Calculated properties

[rev-vdW-DF2] WNb3S7Se in P3m1: volume = 19.3 Å³/atom
[DFT (PBE)] hcp Hf in P6₃/mmc, (101̄0) biaxial strain, ε = -1.5%: density of states within about 0.2 eV of the Fermi level = 0.775 states/eV per atom, mean Fermi velocity = 4.004 10⁵ m/s, energy relative to the unstrained cell = 6.664 meV/atom, mean in-plane stress, positive in tension = -3.285 GPa
[DFT (PBEsol)] Bi₂Te₃, freestanding sheet: electron affinity = 4.45 eV
[DFT (PBEsol)] orthorhombic Zr₂CN in Fmmm: density of states within about 0.4 eV of the Fermi level = 0.235 states/eV per atom
[PET-OMat-S (machine-learned potential)] beta-cristobalite SiO₂ in I4̄2d: volume = 15.6 Å³/atom; vs lab value: SiO2 (P3221): volume 12.56 Å³/atom (diffraction)
[MACE-MPA-0 (machine-learned potential)] tetragonal KLaSn₂O₆ in I4̄2m, (001) biaxial strain, ε = -1.5%: energy relative to the unstrained cell = 4.850 meV/atom, mean in-plane stress, positive in tension = -3.903 GPa
[DFT (PBEsol)] orthorhombic TiTaCo₃Al₃ in Pmm2, pressurized to 1.5 GPa: lattice constant a = 3.607 Å, lattice constant b = 3.788 Å, lattice constant c = 7.691 Å, density = 7.689 g/cm³, mean distance to the nearest neighbour = 2.552 Å, shortest distance from Ta to its first shell of neighbours = 2.625 Å
[PBE+U] LaCuOS in P4/nmm, +1.5% biaxial strain in the (110) plane: volume = 17.9 Å³/atom; vs lab value: unstrained LaCuOS (P4/nmm): volume 17.00 Å³/atom (diffraction)
[DFT-LDA] CdMnTe2 in Cm: hole mass (harmonic mean over directions) = 0.493 m_e, largest spin moment on one atom = 4.050 μB
[DFT-LDA] rhombohedral Nb₃ReS₈ in R3m: bulk modulus = 66 GPa
[SevenNet-l3i5 (machine-learned potential)] CdZnSn2O6 in R3: lowest optical phonon at the zone centre (negative if imaginary) = 97.19 cm⁻¹
[HSE06@PBE] antifluorite Li2Se in Fm-3m: calculated band gap = 3.81 eV
[DFT (PBE)] monoclinic Na₂CuF₄ in P2₁/c, uniaxial [010] strain of +2%: volume = 13.0 Å³/atom; vs lab value: unstrained Na2CuF4 (P21/c): volume 12.26 Å³/atom (diffraction)
[HSE06@PBE] GaAl2As3 in I-4m2, -2% biaxial strain in the (001) plane: calculated smallest direct gap = 1.955 eV
[DFT (PBE)] orthorhombic NbWO₄ in Cmmm (remark: doubtful: the average over energy may be far from the value at the Fermi level itself, and can even change the other way): density of states within about 0.2 eV of the Fermi level = 0.503 states/eV per atom
[HSE06 hybrid DFT] hexagonal Ca₂PH in P6̄m2, pressurized to 6 GPa: calculated smallest direct gap = 2.586 eV
[PET-OMat-S (machine-learned potential)] tetragonal CoNi₄Si₁₀ in I4/m: shear modulus (Hill average) = 45.52 GPa, Young's modulus (Hill average) = 123.5 GPa, elastic constant C11 = 195.5 GPa, elastic constant C12 = 113.7 GPa, elastic constant C13 = 123.2 GPa, elastic constant C33 = 184.6 GPa
[DFT (PBE)] monoclinic In₄ISe₂S in Cm: density of states within about 0.2 eV of the Fermi level = 0.511 states/eV per atom
[r2SCAN+rVV10] monoclinic Bi₃SbSeTe₅ in Cm (remark: doubtful: it includes the strain energy of another functional's geometry): energy of formation = -0.25 eV/atom
[LAK] hexagonal VMoN₂ in P6₃/mmc, in the unit cell of CrMoN₂: density of states within about 0.2 eV of the Fermi level = 0.264 states/eV per atom
[GW (G₀W₀@LDA)] rock-salt NaBr in Fm-3m: calculated smallest direct gap = 6.554 eV; vs lab value: band gap 7.5 eV (NaCl structure, approximate value)
[DFT (PBEsol)] rhombohedral LaNi₃ in R3̄m, (0001) biaxial strain, ε = +0.5%: volume = 14.7 Å³/atom; vs lab value: unstrained LaNi3 (R-3m): volume 15.56 Å³/atom (diffraction)
[rev-vdW-DF2] monoclinic Bi₆Se₂Te₇ in C2/m: hole mass (harmonic mean over directions) = 0.113 m_e
[rigid-ion Morse (force field)] rhombohedral ordered MgSn₀.₅Si₀.₅O₃ in R3: bulk modulus = 163 GPa
[DFT (PBE)] GeO2 in I41/amd: calculated smallest direct gap = 1.817 eV; vs lab value: GeO2 (rutile, P42/mnm): band gap 4.68 eV (10 K, optical absorption)
[DFT (PBE)] monoclinic Cd₆TeS₂Se₃ in Cm: energy of formation = -0.47 eV/atom
[MACE-MPA-0 (machine-learned potential)] monoclinic TiVO₄ in P2₁/m, -4.5% (100) biaxial strain, out-of-plane dimension fixed: energy relative to the unstrained cell = 33.35 meV/atom, mean in-plane stress, positive in tension = -6.463 GPa
[HSE06 hybrid DFT] orthorhombic TiWSe₅ in Pmn2₁, pressurized to 2.5 GPa: calculated band gap = 0.94 eV
[DFT (PBEsol)] trigonal ordered GaSb₀.₅As₀.₅ in P3m1, P3m1 ordering, 25% unlike pairs: lattice constant a = 4.155 Å, lattice constant c = 13.69 Å, density = 5.453 g/cm³, mean distance to the nearest neighbour = 2.519 Å
[r2SCAN+rVV10] monoclinic ZrSn₃S₈ in C2/m: calculated smallest direct gap = 0.992 eV
[PET-MAD-S 1.6 (machine-learned potential)] tetragonal ordered Ta₀.₆Nb₀.₄Ru in P4/mmm (remark: doubtful: it relaxed to a cell whose proportions differ from the given one's by over 8%): volume = 15.8 Å³/atom
[r2SCAN meta-GGA] tetragonal LaBiAl₂O₆ in I4̄2m, (001) biaxial strain, ε = +1.2%: lattice constant a = 5.389 Å, lattice constant c = 7.541 Å, density = 7.549 g/cm³, mean distance to the nearest neighbour = 2.022 Å, shortest distance from O to its first shell of neighbours = 1.885 Å, longest distance from O to its first shell of neighbours = 1.926 Å